DFT results

Formula; Symmetry; Method; Calculated VBM–CBM gap [eV]; lab value
NaBa2CuO4; No. 123; HSE06; 2.12; -
HgGe2S2; No. 166; HSE06; 0.45; -
InPS4; I-4; HSE06; 3.49; band gap 3.44 eV
Sr7Mn4O15; No. 14; HSE06; 3.85; -
CsKFe2Cl8; No. 12; HSE06; 3.65; -
BaSc2Se4; No. 62; HSE06; 1.75; -
Tl4ZnBr6; No. 128; r2SCAN+rVV10; 2.82; -
AgTa2F11; No. 72; HSE06; 4.72; -